First-principles data

Within HSE, Al4PAs2Sb (space group R3m) (at 6 GPa) is found to have a theoretical VBM–CBM gap of 0.77 eV.
Within r2SCAN+rVV10, BaPdP (space group P-6m2) is found to have a DOS within ~0.2 eV of EF of 0.493 states/eV per atom and an average vF of 5.305 10⁵ m/s.
Within PET-OMAD-S (machine-learned potential), Hf2TiZrO8 (space group Immm) is found to have a directionally averaged lattice thermal conductivity κL at 300 K of 7.236 W/(m K) and a lattice thermal conductivity (κxx + κyy + κzz)/3 at 300 K with one isotope per element of 7.259 W/(m K).
Within rSCAN, VGe2 (space group I4/mmm) is found to have a DOS within ~0.2 eV of EF of 0.411 states/eV per atom and an average vF of 5.127 10⁵ m/s.
Within GAM, Ga3Ta3B (space group Imm2) is found to have a heat of formation of -0.16 eV atom⁻¹.
Cd3ZnTeS3 (space group Pmm2) was studied in MACE-MPA-0 (machine-learned potential), where its volume equals 27.0 Å^3/atom.
In the lab, Lu2Si2O7 (C2/m) shows an optical gap of 7.15 eV (10 K, exciton peak in synchrotron VUV luminescence excitation). Lu2Si2O7 (space group Fd-3m) was studied in HISS+SOC, where its theoretical VBM–CBM gap equals 7.87 eV.
When RhNb3 (Pm-3n) is measured, the volume is 16.73 Å³/atom (diffraction). RhNb3 (space group Fm-3m) was studied in r²SCAN, where its volume equals 16.7 Å^3/atom.
Within B3PW91, Ca2NaAsO (space group P4/mmm) is found to have a theoretical Eg (direct) of 2.149 eV.
PtCuF6 (space group R-3) (uniaxial strain ∥ [0001]: +2%) was studied in r²SCAN, where its avg. transverse strain εT equals -0.992 %.
Within optB86b-vdW, AuPtRhZr (space group Pmmm) is found to have a DOS within ~0.2 eV of EF of 0.130 states/eV per atom.
Pb5C4Ge (space group I-4m2) ((001)-plane biaxial strain: +0.5%) was studied in GGA-PBEsol, where its volume equals 20.9 Å^3/atom.
Within r2SCAN+rVV10, tetradymite (Bi2Te2S) (space group R-3m) (remark: without LO-TO splitting) is found to have a highest-frequency Γ mode without LO–TO splitting of 203 cm-1.
Bi2Ba3 (space group P-3m1) was studied in HSE, where its theoretical VBM–CBM gap equals 0.65 eV.
In the lab, unstrained PbTe (Fm-3m) shows a highest zone-centre phonon of 31.69 cm⁻¹ (300 K, zone-centre TO phonon). rock-salt PbTe (space group Fm-3m) (+1.2% uniaxial strain along [111]) was studied in SevenNet-0 (machine-learned potential) (remark: without LO-TO splitting), where its highest-frequency Γ mode without LO–TO splitting equals 48 cm-1.
GaTi4SiC2 (space group P-6m2) was studied in HISS, where its DOS within ~0.2 eV of EF equals 0.268 states/eV per atom.
Within optPBE-vdW, Cd3MgSeTe3 (space group Amm2) is found to have a volume of 34.5 Å^3/atom.
Within LAK, Rb2NaAlH6 (space group Fm-3m) is found to have a conduction-band effective mass of 0.40 m0.
Within GGA-PBEsol, AgCdAsS4 (space group I-4) (remark: doubtful) is found to have a static relative permittivity of 11.5.
GaPd2Mn (space group Fm-3m) was studied in r2SCAN+SOC, where its DOS within ~0.2 eV of EF equals 0.434 states/eV per atom, its maximum local spin moment equals 4.099 μ_B and its largest orbital moment magnitude on any atom equals 0.009 μ_B.
wolframite-type NbGaO4 was studied in r2SCAN+rVV10, where its heat of formation equals -2.63 eV atom⁻¹.
TiCa2O4 (space group Pbam) was studied in HSE, where its theoretical Eg (direct) equals 4.334 eV.
Cd2YAsO6 (space group R3) (fixed YCd2SbO6 cell) was studied in GAM, where its theoretical Eg (direct) equals 1.633 eV.
Within GGA-PBEsol, Zr3HfO8 (space group P2/m) is found to have a hole effective mass (harmonic mean over directions) of 1.979 m0, an isotropic shear modulus μ (Hill approximation) of 96.61 GPa, a Young's modulus E in the Hill approximation of 251.8 GPa, a ν (Hill average) of 0.303 and a polycrystalline longitudinal sound velocity of 7.340 km/s.